Simulation summary

ordered Cd<sub>0.5</sub>Zn<sub>0.5</sub>Te [R3m], biaxially strained by -2% in the (0001) plane by GGA-PBE -> mean electron effective mass 0.07 m_e
Fe<sub>3</sub>Ni<sub>2</sub> [Fmmm], biaxially strained by -0.5% in the (001) plane by LDA (VWN) -> density of states within about 0.2 eV of the Fermi level 1.159 states/eV per atom, spin polarisation near the Fermi level -4.96 %, largest spin moment on one atom 2.286 μB; vs experiment: unstrained Fe0.6Ni0.4 (alloy, Fm-3m): ordered moment 2.44 μB (polycrystal, for Fe, 298 K, disordered, neutron scattering)
HfWSi<sub>4</sub> [F222] by GGA-PBE -> density of states within about 0.2 eV of the Fermi level 0.263 states/eV per atom
chalcopyrite cadmium germanium phosphide [I-42d] by HSE06@PBE -> calculated smallest direct gap 1.551 eV; vs experiment: band gap 1.7 eV (single crystal, absorption edge and electroreflectance)